How well do first-principles methods describe Pb3Sb8S15 (C2/c)?

Volume. In the lab it is 25.57 Å³/atom (diffraction). Calculations give 25.94 Å³/atom with r2SCAN+rVV10.

Band gap. Measurements give 1.6 eV (fülöppite) and 1.63 eV (powder, diffuse reflectance absorption edge). Calculations give 2.19 eV with HSE, 1.76 eV with r2SCAN+rVV10 and 2.20 eV with DD-RSH-CAM with r2SCAN's spin-orbit coupling.

Density. Measurements give 5.23 g/cm³ (fuloppite) and 5.22 g/cm³ (fülöppite, single crystal). Calculations give 5.11 g/cm³ with r2SCAN+rVV10.